{"formula": "LaFe₄P₂", "sg": "P4₂/mnm", "xc": "r2SCAN meta-GGA", "volume per atom [Å3/atom]": 14.9}
{"formula": "w-BN", "xc": "vdW-DF-cx", "volume per atom [Å3/atom]": 6.0, "experiment": "BN (F-43m): volume 5.91 Å³/atom (diffraction)"}
{"formula": "ScIr₅Zn₄", "sg": "C2/m", "xc": "r2SCAN meta-GGA", "calculated Eg [eV]": 0.00}
{"formula": "AgGaTe₂", "sg": "P4₁2₁2", "xc": "r2SCAN meta-GGA", "formation energy [eV/atom]": -0.28, "experiment": "AgGaTe2 (I-42d): formation enthalpy -0.3633 eV/atom"}
{"formula": "RbAl2F7", "sg": "P4/mmm", "xc": "HSE06 hybrid DFT", "calculated minimum direct band gap [eV]": 10.06, "crystallographic density Dx [g/cm^3]": 3.43, "energy relative to competing phases [meV per atom]": 2}
{"formula": "BeW₃N₆", "sg": "R3m", "xc": "r2SCAN meta-GGA", "magnetic moment per atom [μB per atom]": 0.00}
{"formula": "CsRaF₃", "sg": "R3c", "xc": "HSE06 hybrid DFT", "calculated minimum direct band gap [eV]": 7.08}
{"formula": "Sr2Ca3Mn3O12", "sg": "I4mm", "xc": "r2SCAN meta-GGA", "remark": "the magnetic order is undecided", "maximum local magnetic moment [Bohr magnetons]": 2.37, "spontaneous magnetization [T]": 0.33, "E(lowest non-FM order) − E(FM) [meV per magnetic atom]": 1}
{"formula": "LiAuF₆", "sg": "R-3", "xc": "HSE06 hybrid DFT", "calculated minimum direct band gap [eV]": 4.30}
{"formula": "Cs₂LiTlF₆", "sg": "Fm-3m", "xc": "r2SCAN meta-GGA", "crystallographic density Dx [g/cm^3]": 5.83, "energy relative to competing phases [meV per atom]": 19, "cohesion energy [eV/atom]": 3.71}
{"formula": "NiSn(OH)₆", "sg": "R3", "xc": "r²SCAN+U+rVV10", "magnetic moment per atom [μB per atom]": 0.00}
{"formula": "SrHf3O4N2", "sg": "P1", "xc": "r2SCAN meta-GGA", "magnetic moment per atom [μB per atom]": 0.00}
{"formula": "Cs₄CuCl₅", "sg": "P-4m2", "xc": "r²SCAN+rVV10", "formation energy [eV/atom]": -1.99}
{"formula": "Na₂PtH₂", "sg": "I4/mmm", "case": "non-spin-polarized", "xc": "HSE06 hybrid DFT", "volume per atom [Å3/atom]": 14.4}
{"formula": "Na₂Cu₂IrO₆", "sg": "C2/m", "xc": "r2SCAN meta-GGA", "crystallographic density Dx [g/cm^3]": 5.88, "energy relative to competing phases [meV per atom]": 24, "cohesion energy [eV/atom]": 4.18}
{"formula": "Li₂BeSiO₄", "sg": "I-4", "xc": "r2SCAN meta-GGA", "crystallographic density Dx [g/cm^3]": 2.72, "energy relative to competing phases [meV per atom]": 18, "cohesion energy [eV/atom]": 5.69, "experiment": "Li2BeSiO4 (liberite, Pc): density 2.69 g/cm³ (measured specific gravity)"}
{"formula": "Si3H7O2(OH)", "sg": "P1", "xc": "r²SCAN+D4", "magnetic moment per atom [μB per atom]": 0.00}
{"formula": "RbAg₂NbS₄", "sg": "C2/m", "xc": "r²SCAN+rVV10", "magnetic moment per atom [μB per atom]": 0.00}
{"formula": "LiMoSe₂", "sg": "P-1", "xc": "r2SCAN meta-GGA", "volume per atom [Å3/atom]": 17.7}
{"formula": "NaMn₂SbTe", "sg": "I4₁md", "xc": "HSE06 hybrid DFT", "formation energy [eV/atom]": -0.61}
{"formula": "NaB₂F₇", "sg": "P1", "xc": "r2SCAN meta-GGA", "calculated Eg [eV]": 9.09}
{"formula": "NiAu", "sg": "P4/mmm", "xc": "DFT (PBEsol)", "volume per atom [Å3/atom]": 13.7}
{"formula": "SrBe2F6", "sg": "I4/mcm", "xc": "HSE06 hybrid DFT", "volume per atom [Å3/atom]": 12.4}
{"formula": "Gd₂MgPd₂", "sg": "P4/mbm", "xc": "r2SCAN meta-GGA", "magnetic moment per atom [μB per atom]": 0.00}